First-principles data

Crystal, Space group, Case, observed, Functional, Formation energy from the elements [eV atom⁻¹]
BaPdAl, No. 194, -, -, r²SCAN, -0.54
Lu2Ni2I, No. 194, -, -, r²SCAN, -0.67
Na7AuSc6O14, No. 2, -, -, r²SCAN, -2.74
Ca3CoScO6, R-3c, -, -, r2SCAN+U, -3.00
KPdGe, P4/nmm, -, -, r²SCAN, -0.38
HoOF, P-43m, -, "HoOF (R-3m): formation enthalpy -1220 kJ/mol (powder, 298 K, oxide melt drop solution calorimetry)", r²SCAN, -4.23
MgAl2S4 (magnesium thioaluminate), No. 7, -, -, GGA-PBEsol, -1.18
ilmenite-type zinc metastannate, No. 148, -, -, r2SCAN+rVV10, -1.79
perovskite-type LaRh3B, -, -, -, r2SCAN+rVV10, -0.73
Pt2AuBi6, No. 8, -, -, r2SCAN+rVV10, -0.13
YCoSi, No. 62, -, -, r2SCAN+rVV10, -0.68
V3B4, No. 71, -, "formation enthalpy -486.6 kJ/mol, or -0.72047 eV/atom (298 K)", r²SCAN, -0.88
NaOH (sodium hydroxide), No. 4, -, "NaOH (rhombic, Cmcm): formation enthalpy -425 kJ/mol (298 K)", r2SCAN+rVV10, -1.48
LaCu, No. 221, -, -, GGA-PBE, -0.13
TlHfSe2, No. 166, -, -, r2SCAN+rVV10, -1.12
Ti3Cd2C2, No. 166, -, -, r²SCAN, -0.70
Cs2Ge2O3, No. 62, -, -, r²SCAN, -1.59
FeNiP, P-62m, -, -, r²SCAN, -0.42
Li2Ba2P, No. 166, -, -, r²SCAN, -0.57
Er3Pt2, C2/m, -, -, r²SCAN, -1.19
KNaCaH4, No. 129, -, -, r²SCAN, -0.39
NaCl-type cerium arsenide, -, -, formation enthalpy -68.9 kcal/mol (NaCl structure), r²SCAN, -1.75
β-BiBO, -, spin polarization neglected, -, r²SCAN, -2.19
HfIrGe, No. 62, -, -, r²SCAN, -0.90